Calculated properties

When CdMgS₄Zn₂ in Cm is calculated with DFT-PBEsol, the mh* (harmonic average over directions) is 0.466 m0.

We ran DFT-HSE06 on Mo₃S₅Se₃Ta in P3m1 (+2% biaxial strain in the (0001) plane) (remark: doubtful) and found that its highest spin moment of any atom is 0.025 Bohr magnetons.

When willemite-II silicon nitride is calculated with DFT-r2SCAN, the computed band gap is 4.65 eV. Measurements on Si3N4 (amorphous) find a band gap of 5.0 eV (stoichiometric).

When 4H-silicon carbide in P6₃mc (-1% biaxial strain in the (10-10) plane) is calculated with HSE06@PBE, the computed minimum direct band gap is 4.390 eV. In experiments on unstrained SiC (cubic, F-43m), the smallest direct gap is 6.0 eV (300 K).

When Mo4S7Se in Cm is calculated with GFN1-xTB (tight binding) (remark: doubtful: it relaxed to a cell whose proportions differ from the given one's by over 8%), the volume is 18.2 A^3/atom.

We ran DFT-PBEsol on Al₂Cu in P4/mmm (at 9 GPa) and found that its electronic DOS in a window of about ±0.2 eV centered on the Fermi energy is 0.265 states/eV per atom and its enthalpy relative to the I4/mmm phase is 154.2 meV per atom.

When 3R-MoSSe in R3m is calculated with PBE+D3(BJ), the volume is 18.3 A^3/atom.

We ran GW (G₀W₀@PBE) on Ba2YNbO6 in Fm-3m and found that its computed minimum direct band gap is 4.385 eV. Measurements on Ba2YNbO6 (Fm-3m) find a band gap of 3.8 eV (powder, diffuse reflectance).